First-principles data

Experiment gives unstrained TaAl3 (I4/mmm) a volume of 15.75 Å³/atom (293 K, diffraction). According to EAM (force field), D022 tantalum trialuminide (-1% [001] uniaxial strain) has a V/N of 16.8 Å³/atom.
At the MACE-MPA-0+D3(BJ) (machine-learned potential) level, ordered Al$_{0.75}$In$_{0.25}$As [P-43m, No. 215] shows a V/N of 24.0 Å³/atom.